1. S1 Se1 W1, 2D slab, both in-plane lattice constants changed by -1.5%: MACE-MPA-0 (machine-learned potential) energy relative to the unstrained cell 6.222 meV/atom, mean in-plane stress, positive in tension -2.250 N/m
2. N1 Rh1 Ru3 (Pm3̄m, No. 221): r²SCAN volume 12.5 Å³ per atom
3. As1 Ga1 In3 N3 (P3m1, No. 156): r²SCAN lowest optical phonon at the zone centre (negative if imaginary) 35.67 cm⁻¹
4. antimony triiodide (P6₃, No. 173), -2.4% [112̄0] uniaxial strain: PET-OMat-S+D3(BJ) (machine-learned potential) volume 40.1 Å³ per atom; vs experiment: unstrained SbI3 (R-3): volume 42.20 Å³/atom (diffraction)
5. Fe3Al3S4O4 (R3m): PBEsol density of states within about 0.4 eV of the Fermi level 0.480 states/eV per atom, spin polarisation near the Fermi level -19.19 %, largest spin moment on one atom 3.081 μB
6. orthorhombic copper germanium selenide, +0.5% (001) biaxial strain: LDA density of states within about 0.2 eV of the Fermi level 0.168 states/eV per atom, energy relative to the unstrained cell 0.223 meV/atom, mean in-plane stress, positive in tension 0.332 GPa
7. C1 Si4 Sn3 (Pm, No. 6), under 2 GPa: PBEsol calculated band gap 0.00 eV
8. PdNiBi2 (P-3m1): r²SCAN density of states within about 0.2 eV of the Fermi level 0.581 states/eV per atom, mean Fermi velocity 6.616 10⁵ m/s
9. Mg1 Y1 (P6̄m2, No. 187): WC density of states within about 0.4 eV of the Fermi level 1.061 states/eV per atom
10. ZrAl2Pb (Pmm2), on the lattice of ZrAl2Sn: PBE density of states within about 0.2 eV of the Fermi level 0.416 states/eV per atom
11. Ba1 Na2 S2 (P3̄m1, No. 164): LDA lowest optical phonon at the zone centre (negative if imaginary) 113.5 cm⁻¹
12. Br1 Cl5 Cs2 Pb2 (Cmmm, No. 65), strained +1.5% in shear between [010] and [100]: PET-OMat-S (machine-learned potential) energy relative to the unstrained cell 0.089 meV/atom, shear stress 0.041 GPa